DFT results

Crystal  Space group  System  Method  Remark  Result  observed
ZrHfSi<sub>2</sub>O<sub>8</sub>  I-4m2, no. 119  -1.5% biaxial strain in the (001) plane  LDA  -  cell length a 6.444 Å; c-axis lattice parameter 5.989 Å; theoretical density 6.061 g/cm^3; avg. NN distance r<sub>NN</sub> 1.689 Å; minimum first-shell distance around Zr 2.071 Å; d<sub>max</sub> from Zr to its first coordination shell 2.263 Å  -
In3PAsSb  Imm2  -  PET-MAD-S 1.6+D3(BJ) (machine-learned potential)  -  volume 29.1 Å³ per atom  -
WMoO6  P4mm  -  PBEsol  -  ΔH<sub>f</sub> -2.10 eV atom⁻¹  -
TaMoCSi  R3m, no. 160  -  PBE  -  volume 13.6 Å³ per atom  -
Al<sub>4</sub>SbPAs<sub>2</sub>  Pm, no. 6  -3% biaxial strain in the (001) plane  GFN1-xTB (tight binding)  -  volume 21.4 Å³ per atom  -
TaTiSi<sub>4</sub>  F222, no. 22  at 4 GPa  PBE  -  volume 14.1 Å³ per atom  -
AgRbSe  F-43m, no. 216  -  PBE0  -  computed minimum direct band gap 1.812 eV  -
Co  Fm-3m, no. 225  -  SCAN  -  volume 10.8 Å³ per atom  volume = 11.13 Å³/atom (diffraction)
cubic GeTe  Fm-3m, no. 225  -  rev-vdW-DF2  -  ΔH<sub>f</sub> -0.09 eV atom⁻¹  GeTe (R3m): formation enthalpy = -7.8 kcal/mol, or -0.169 eV/atom (298 K)
B<sub>2</sub>PN  -  2D sheet, -3% biaxial strain in its plane  PBEsol  -  ionization energy 4.41 eV  -
AuInS<sub>3</sub>  C2/c, no. 15  -1.2% biaxial strain in the (100) plane  PBEsol  -  m<sub>e</sub>* 0.58 m0  -
InGaO3  R-3  +1% biaxial strain in the (0001) plane  PBEsol  -  harmonic mean of the directional hole effective masses 1.952 m0; energy relative to the unstrained structure 2.410 meV/atom; mean in-plane stress (negative in compression) 3.660 GPa  -
palmierite-type Nb<sub>2</sub>Ba<sub>3</sub>O<sub>8</sub>  -  +4.5% uniaxial strain along [1-100], other dimensions held  PBE  -  energy relative to the unstrained structure 8.082 meV/atom; axial stress under uniaxial loading (tensile positive) 3.132 GPa  -
LuAg2MnO4  C2/m  -  SevenNet-0 (machine-learned potential)  -  volume 14.4 Å³ per atom  -
V<sub>2</sub>CdF<sub>12</sub>  I-42d, no. 122  -  PBE+U  -  ΔH<sub>f</sub> -2.77 eV atom⁻¹  -
NbTaAl<sub>2</sub>O<sub>8</sub>  Cm, no. 8  -1.2% biaxial strain in the (010) plane  PBE  -  energy relative to the unstrained structure 4.150 meV/atom; mean in-plane stress (negative in compression) -4.483 GPa  -
ordered Mg<sub>0.25</sub>Zn<sub>0.75</sub>O  P3m1, no. 156  -0.8% biaxial strain in the (0001) plane  r2SCAN  -  volume 11.8 Å³ per atom  -
ZrCrN<sub>2</sub>  P4/mmm, no. 123  -  LDA (VWN)  -  net magnetic moment μ 0.71 μ_B/atom  -
NbLaBa<sub>2</sub>O<sub>6</sub>  Fm-3m, no. 225  -  BLYP  -  volume 17.3 Å³ per atom  NbLaBa2O6 (C2/m): volume = 15.61 Å³/atom (300 K, diffraction)
PdNa<sub>2</sub>C<sub>2</sub>  P-3m1, no. 164  -  PBEsol  doubtful  harmonic mean of the directional hole effective masses 0.751 m0  -
SnPbSeTe  R3m, no. 160  -  SevenNet-l3i5 (machine-learned potential)  -  volume 31.3 Å³ per atom  -
MnGeN<sub>2</sub>  P3m1, no. 156  -1% biaxial strain in the (0001) plane  PBE  not the ground state  volume 11.1 Å³ per atom  -
Cr<sub>3</sub>KO<sub>8</sub>  C2/m, no. 12  +2% uniaxial strain along [001], other dimensions held  PBE  -  net magnetic moment μ 0.25 μ_B/atom  -
ordered Al<sub>0.5</sub>Sc<sub>0.5</sub>N  P3m1, no. 156  -  PBEsol  -  ΔH<sub>f</sub> -1.66 eV atom⁻¹  -
6H-ZnS  P6<sub>3</sub>mc, no. 186  -  PBEsol  -  ΔH<sub>f</sub> -0.82 eV atom⁻¹  ZnS (phase not stated): formation enthalpy = -205.6 kJ/mol (298 K)
PtTe  P63/mmc  at 1 GPa  PBEsol  -  density of electronic states g(E) within roughly 0.2 eV on either side of the Fermi level 0.533 states/eV per atom; mean carrier speed at the Fermi energy 6.893 10⁵ m/s  -
ordered AlP<sub>0.5</sub>Sb<sub>0.5</sub>  R3m, no. 160  +1.6% biaxial strain in the (0001) plane, other dimensions held  PET-MAD-S 1.6 (machine-learned potential)  -  lowest zone-centre optic mode frequency (negative when imaginary) 77.15 cm^-1  -
AlFe<sub>2</sub>Mn  R-3m, no. 166  -1% biaxial strain in the (11-20) plane  LDA  -  net magnetic moment μ 0.00 μ_B/atom  unstrained AlFe2Mn (L21): saturation moment per atom = 0.395 μB (spontaneous magnetisation at 4.2 or 5 K)
WTa<sub>5</sub>N<sub>6</sub>  P-31m, no. 162  -  SevenNet-l3i5 (machine-learned potential)  -  bulk modulus 340 GPa  -
CrO  P4<sub>2</sub>/mmc, no. 131  +1.6% biaxial strain in the (001) plane  PBEsol  doubtful  harmonic mean of the directional hole effective masses 5.537 m0  -
MoAs  I4<sub>1</sub>md, no. 109  -  r2SCAN  -  lowest zone-centre optic mode frequency (negative when imaginary) 121.8 cm^-1  -
Pd<sub>3</sub>PtSiGe<sub>3</sub>  Pm, no. 6  +1% biaxial strain in the (001) plane  PBE  -  density of electronic states g(E) within roughly 0.2 eV on either side of the Fermi level 0.264 states/eV per atom; energy relative to the unstrained structure 1.853 meV/atom; mean in-plane stress (negative in compression) 1.748 GPa  -